DFT results

Calculations on Zn2SnSiAs4 in I-42m, #121 with DFT-r2SCAN yield a formation energy of -0.26 eV/atom.

Calculations on Ba2Hf3O8 in C2/m, #12 with DFT-r2SCAN yield a formation energy of -3.58 eV/atom.

Calculations on KScF4 in C2/m, #12 with DFT-r2SCAN yield a formation energy of -3.89 eV/atom.

Calculations on filled skutterudite ThFe4P12 with DFT-r2SCAN yield a formation energy of -0.60 eV/atom.

Calculations on BaIn(BF4)F2 in P1, #1 with r2SCAN+rVV10 yield a formation energy of -3.25 eV/atom.

With r2SCAN+rVV10, we obtain for SrCaS2 in R-3m, #166 a formation energy of -2.48 eV/atom.

With DFT-r2SCAN, we obtain for AcOCl in P4/nmm, #129 a formation energy of -3.52 eV/atom.

In experiments on Cu3AsSe4 (I-42m), the formation enthalpy is -146.3 kJ/mol (powder, 298 K, EMF). With DFT-r2SCAN, we obtain for Cu3AsSe4 in P-43m a formation energy of -0.18 eV/atom.

With r2SCAN+rVV10, we obtain for CsYbSe2 in P6_3/mmc, #194 a formation energy of -1.81 eV/atom.

With r2SCAN+rVV10, we obtain for Cu2MgSnTe4 in I-4, #82 a formation energy of -0.35 eV/atom.

Calculations on BaCuAs in P6_3/mmc, #194 with r2SCAN+rVV10 yield a formation energy of -0.91 eV/atom.

With DFT-r2SCAN, we obtain for Sr4Zn3F14 in P-62m, #189 a formation energy of -3.53 eV/atom.